DFT (PBE) run on CrV2O3 (space group P4/mmm) finished: K_0 = 244 GPa
DFT (PBE) run on hexagonal TiPt3 (space group P63/mmc, hexagonal) finished: K_0 = 235 GPa
DFT (r2SCAN) run on orthorhombic GdWMoB6 (space group Pmma, orthorhombic) finished: K_0 = 248 GPa
r²SCAN+rVV10 run on rhombohedral Ca2Pb3O8 (space group R-3m, rhombohedral) finished: K_0 = 103 GPa
r²SCAN+rVV10 run on monoclinic BaV2O6 (space group C2/m, monoclinic) finished: K_0 = 79 GPa [measured: BaV2O6 (C222): bulk modulus = 50 GPa (powder X-ray diffraction in a diamond anvil cell below 4 GPa)]
DFT (r2SCAN) run on MgPd9TlPb (space group I4mm) finished: K_0 = 145 GPa
r²SCAN+rVV10 run on Ba5Ga4Se10 (space group Fmm2) finished: K_0 = 38 GPa
DFT (r2SCAN) run on Ca2LaCu6 (space group P6/mmm) finished: K_0 = 61 GPa